First-principles data

We ran OFR2 on A15 tantalum and found that its cell volume per atom is 18.2 Å³ per atom. Experiment gives Ta (P-421m) a volume of 18.34 Å³/atom (diffraction).
When Si5GeSn4 (R3m) (+0.5% biaxial strain in the (10-10) plane) is calculated with PET-MAD-S 1.6 (machine-learned potential), the cell volume per atom is 26.3 Å³ per atom.
We ran PET-OMAD-S (machine-learned potential) on copper germanium selenide (Cc) and found that its cell volume per atom is 21.1 Å³ per atom. Experimentally, it has a volume of 21.48 Å³/atom (293 K, diffraction).
When Ca3MgO (Pm-3m) is calculated with PBEsol, the cell volume per atom is 23.8 Å³ per atom.
When PbSn2Te3 (P-3m1) is calculated with HSEsol, the cell volume per atom is 31.7 Å³ per atom.
We ran PBEsol on KFeAlH6 (P312) and found that its cell volume per atom is 10.2 Å³ per atom.
We ran PET-MAD-S 1.6 (machine-learned potential) on Mg2TiSiN4 (Pmn2_1) (+0.5% biaxial strain in the (001) plane) and found that its cell volume per atom is 11.6 Å³ per atom.
We ran SevenNet-0+D3(BJ) (machine-learned potential) on Zn3STe2 (P3m1) (+1% uniaxial strain along [1-100]) and found that its cell volume per atom is 25.3 Å³ per atom.
When W5AlN6 (P3m1) is calculated with MACE-MPA-0 (machine-learned potential), the cell volume per atom is 11.6 Å³ per atom.
When MoTaS4 (P-6m2) (-1% uniaxial strain along [0001]) is calculated with rev-vdW-DF2, the cell volume per atom is 18.4 Å³ per atom.
When α-carbon tetrafluoride (C2/c) is calculated with r²SCAN+D3(BJ), the cell volume per atom is 12.6 Å³ per atom. When it is measured, the volume is 13.28 Å³/atom (diffraction).
We ran MACE-MPA-0 (machine-learned potential) on ditantalum silicide (I4/mcm) and found that its cell volume per atom is 16.2 Å³ per atom.
We ran r2SCAN on Fe6In2SnSb (P-6m2) (spins alternating (11-20) planes) and found that its cell volume per atom is 17.2 Å³ per atom.
When Ba4Zr3S10 (I4/mmm) (+1.5% uniaxial strain along [110]) is calculated with HSE06, the cell volume per atom is 26.4 Å³ per atom.
When WAu4 (I4/m) is calculated with SevenNet-l3i5 (machine-learned potential), the cell volume per atom is 17.6 Å³ per atom.
We ran PBEsol on Ti6AlGa2N3 (C2/m) and found that its cell volume per atom is 12.8 Å³ per atom.
We ran HISS on TaNb6 (I4/mmm) and found that its cell volume per atom is 17.9 Å³ per atom.
When MnGa2Al6 (P-62m) (-1% uniaxial strain along [0001]) is calculated with r2SCAN, the cell volume per atom is 15.3 Å³ per atom.
We ran PBEsol on CuGaTi2S6 (R3) and found that its cell volume per atom is 17.2 Å³ per atom.
We ran optB88-vdW on CsIrS2 (R3m) and found that its cell volume per atom is 22.8 Å³ per atom.
We ran r²SCAN+D3(BJ) on In3Te4 (R-3m) (-1.6% uniaxial strain along [1-100]) and found that its cell volume per atom is 30.8 Å³ per atom.
We ran Stillinger-Weber (force field) on Cd3Hg3S2Te4 (P3m1) and found that its cell volume per atom is 30.6 Å³ per atom.
When SnCd3S4 (Pm) is calculated with r2SCAN, the cell volume per atom is 26.3 Å³ per atom.
We ran PET-OMat-S (machine-learned potential) on WNi2Si3 (R3m) and found that its cell volume per atom is 13.9 Å³ per atom.